## trigonal Nb₅Ti₃C₄ in P3m1, trigonal
GGA-PBE results
crystal density: 6.683 g/cc
mean nearest-neighbor separation: 2.292 Å
unit-cell edge length a: 3.079 Å
c: 19.86 Å
avg. 1NN shell distance (Nb site): 2.775 Å

## trigonal HfWS₂Se₂ in P3m1, trigonal
rev-vdW-DF2 results
crystal density: 7.590 g/cc
mean nearest-neighbor separation: 2.525 Å
unit-cell edge length a: 3.487 Å
c: 12.14 Å
average Hf-site bond length (6 nearest neighbors): 2.574 Å

## trigonal HfZr₂Sr₃O₉ in P3̄m1, trigonal
GGA-PBE results
crystal density: 5.892 g/cc
mean nearest-neighbor separation: 2.250 Å
unit-cell edge length a: 5.887 Å
c: 7.210 Å
average Sr-site bond length (12 nearest neighbors): 2.944 Å

## orthorhombic ZnPbSSe in Pmm2, orthorhombic
GGA-PBE results
crystal density: 5.460 g/cc
mean nearest-neighbor separation: 2.551 Å
unit-cell edge length a: 4.127 Å
unit cell dimension b: 4.342 Å
c: 6.509 Å
average Pb-site bond length (4 nearest neighbors): 2.906 Å

## orthorhombic ordered Ta₁.₅Nb₁.₅Ga in Pmm2, orthorhombic
GGA-PBEsol results
crystal density: 11.85 g/cc
mean nearest-neighbor separation: 2.611 Å
unit-cell edge length a: 5.068 Å
unit cell dimension b: 5.183 Å
c: 5.125 Å
average Ga-site bond length (12 nearest neighbors): 2.866 Å

## tetragonal VAlBa₂S₆ in P4/mmm, tetragonal
GGA-PBE results
crystal density: 4.140 g/cc
mean nearest-neighbor separation: 2.563 Å
unit-cell edge length a: 4.767 Å
c: 9.621 Å
avg. 1NN shell distance (S site): 2.375 Å

## monoclinic Re₂W₂S₃Te₅ in Pm, monoclinic
rev-vdW-DF2 results
crystal density: 9.008 g/cc
mean nearest-neighbor separation: 2.582 Å
unit-cell edge length a: 5.975 Å
unit cell dimension b: 3.328 Å
c: 13.67 Å
lattice angle β of the conventional cell: 91.72 °

## Sb in Pm-3m
GGA-PBE results
crystal density: 6.732 g/cc
mean nearest-neighbor separation: 3.108 Å
unit-cell edge length a: 3.108 Å
average Sb-site bond length (6 nearest neighbors): 3.108 Å
experiment: a = 3.16 Å (diffraction); Sb (hexagonal, R-3m): density 6.684 g/cm³ (298 K)

## rhombohedral In₃BiO₆ in R3, rhombohedral
GGA-PBE results
crystal density: 7.684 g/cc
mean nearest-neighbor separation: 2.181 Å
unit-cell edge length a: 5.703 Å
c: 14.95 Å
average In-site bond length (6 nearest neighbors): 2.227 Å

## orthorhombic K₃SbAs₂Cl₂ in Fmm2, orthorhombic, under 3 GPa pressure
GGA-PBEsol results
crystal density: 3.727 g/cc
mean nearest-neighbor separation: 2.802 Å
avg. 1NN shell distance (K site): 3.156 Å

## minrecordite (ZnCaC₂O₆)
r²SCAN results
crystal density: 3.479 g/cc
mean nearest-neighbor separation: 1.480 Å
unit-cell edge length a: 4.826 Å
c: 16.01 Å
average Zn-site bond length (6 nearest neighbors): 2.101 Å
experiment: density 3.45 g/cm³ (minrecordite, dolomite type, specific gravity), a = 4.818, c = 16.029 Å (minrecordite)

## austenite (iron)
GGA-PBE results
remark: not the ground state
crystal density: 8.795 g/cc
mean nearest-neighbor separation: 2.461 Å
unit-cell edge length a: 3.481 Å
average Fe-site bond length (12 nearest neighbors): 2.461 Å
experiment: density 7.65 g/cm³ (γ, fcc, high-temperature phase), a = 3.647 Å (γ, fcc, phase stable above 912 C)

## orthorhombic InPbLi₂ in Cmcm, orthorhombic
GGA-PBE results
crystal density: 6.508 g/cc
mean nearest-neighbor separation: 2.995 Å

## monoclinic BiAl₃As₂O₁₂ in C2, monoclinic
GGA-PBE results
crystal density: 3.809 g/cc
mean nearest-neighbor separation: 1.748 Å
unit-cell edge length a: 9.105 Å
unit cell dimension b: 5.130 Å
c: 11.79 Å
lattice angle β of the conventional cell: 90.22 °

## spinel ZnIn₂O₄
GGA-PBE results
crystal density: 6.425 g/cc
mean nearest-neighbor separation: 2.100 Å
unit-cell edge length a: 9.054 Å
average In-site bond length (6 nearest neighbors): 2.209 Å

## spinel mercury chromium sulfide, uniaxial [001] strain of -2%
GGA-PBEsol results
crystal density: 5.498 g/cc
mean nearest-neighbor separation: 2.389 Å
shortest Cr–neighbor distance in the first coordination shell: 2.372 Å
distance from Cr to its farthest first-shell neighbor: 2.385 Å
average transverse strain: 0.777 %
experiment: unstrained HgCr2S4 (spinel, Fd-3m): density 5.32 g/cm³